SOGGA run on NbMnFe in Imma, No. 74, +2% strain along the [100] axis, no transverse cell relaxation finished: density of states within about 0.2 eV of the Fermi level = 1.359 states/eV per atom
BEEF-vdW run on Ti3VS3Se5 in P3m1, No. 156, +1.5% strain applied along the [1-100] axis finished: net magnetic moment = 0.09 μB/atom
r²SCAN+D3(BJ)-ATM+SOC run on BaMg2Si2O7 in C2/c, No. 15, -2% strain applied along the [100] axis finished: volume = 12.9 Å³/atom; vs experimental value: unstrained BaMg2Si2O7 (C2/c): volume = 13.19 Å³/atom (diffraction)
DFT (LDA) run on gallium trichloride (GaCl3) in P-1, No. 2, at 2 GPa (remark: doubtful) finished: volume = 21.3 Å³/atom; vs experimental value: GaCl3 (C2/m) at ambient pressure: volume = 29.31 Å³/atom (diffraction)
hybrid DFT (HSE06) run on yttrium fluoride (YF3) in P63/mmc, No. 194 finished: mean electron effective mass = 2.36 m_e
DFT-PBEsol run on MgGa3 in Pm-3m, No. 221 (remark: without LO-TO splitting) finished: highest zone-center phonon frequency = 225 cm-1
DFT (r2SCAN) run on Hf3B2N in P-3m1, No. 164 finished: lattice constant a = 3.313 Å, lattice constant c = 8.276 Å, density = 12.06 g/cm³, mean distance to the nearest neighbour = 2.347 Å, shortest distance from B to its first shell of neighbours = 2.373 Å, longest distance from B to its first shell of neighbours = 2.380 Å
r²SCAN+rVV10 run on rhenium oxytetrafluoride (ReOF4) in C2/c, No. 15 finished: bulk modulus = 20 GPa
rMS-RPBEl run on ordered InP0.4Sb0.6 in Imm2, No. 44 finished: formation energy = -0.12 eV/atom
DFT (r2SCAN) run on TaRu in P4/mmm, No. 123 finished: volume = 15.8 Å³/atom; vs experimental value: volume = 15.96 Å³/atom (diffraction)
DFT (r2SCAN) run on SrAg6Si2 in P4/mmm, on the lattice of CaAg6Si2 finished: mean distance to the nearest neighbour = 2.659 Å, mean distance from the Sr site to its 16 nearest neighbours = 3.306 Å
r²SCAN-L run on Rh3NiCu2 in P4mm, No. 99 (remark: doubtful: it includes the strain energy of another functional's geometry) finished: formation energy = 0.05 eV/atom